Simulation summary

At the LAK level, trigonal Ta$_{6}$CN$_{2}$ (space group P312) (under uniaxial strain of -1.2% in the [0001] direction) shows a mean density of states in a window of roughly ±0.2 eV centred on E$_{F}$ of 0.264 states/eV per atom. At the PBE level, willemite-II Si3N4 (space group I-43d) (+1.5% biaxial strain in the (111) plane) (remark: without LO-TO splitting) shows a highest Γ-point phonon frequency of 883 cm-1. Measurements on unstrained Si3N4 (P63/m) find a highest zone-centre phonon of 1047 cm⁻¹ (Raman). At the PBE level, MgCdZn4O6 (space group P3m1) shows a hole conductivity effective mass (directional harmonic mean) of 0.627 m_e. According to PBE, AuAgZn2 (space group Fm-3m) has an atomic volume of 16.1 A^3/atom. When it is measured, the volume is 15.60 Å³/atom (diffraction). According to PBE, rhombohedral TaLi$_{2}$SbO$_{6}$ (space group R-3) has a calculated VBM–CBM gap of 3.00 eV. At the PET-OMat-S (machine-learned potential) level, tetragonal ordered GeS$_{0.5}$Se$_{0.5}$ (space group P4/mmm) shows a bulk modulus of 68 GPa. At the PBE+D3(BJ) level, orthorhombic GeMoAs$_{2}$F$_{4}$ (space group Amm2) shows a calculated minimum direct energy gap of 0.889 eV. At the r2SCAN level, orthorhombic Sn$_{2}$Ni$_{2}$TiHf (space group Pmn2$_{1}$) ((100) plane strained biaxially by +4.5%) shows a calculated minimum direct energy gap of 0.163 eV.